crystal & symmetry & case & lab value & theory & result \\
\hline
Al2CoCu & P4/mmm & Mn substituting for Al, 12.5% Mn & - & GGA-PBEsol & a 2.855 Å; length of lattice vector c 5.890 Å; ⟨d⟩ from the doped site to its 14 NNs 2.662 Å; ΔV/V (per-atom volumes) -0.079 % \\
B2 PdIn & - & - & a = 3.25 Å (B2) & GGA-PBEsol & a 3.248 Å \\
chalcopyrite AgInSe$_2$ & I-42d, No. 122 & Sn$_{In}$ defect, substituted fraction x = 1/8 & - & GGA-PBE & a 6.213 Å; length of lattice vector c 12.01 Å; ⟨d⟩ from the doped site to its 4 NNs 2.711 Å; ΔV/V (per-atom volumes) 0.740 % \\
BaCO$_3$ & Pnma, No. 62 & - & a = 6.434, b = 5.315, c = 8.904 Å (diffraction, on the paper's own axes), density 4.2865 g/cm³ (witherite) & DFT-LDA & a 6.167 Å; b-axis lattice constant 5.273 Å; length of lattice vector c 8.893 Å; density 4.532 g cm⁻³; nearest-neighbor distance averaged over all atoms 1.570 Å; closest atom–atom distance 1.291 Å \\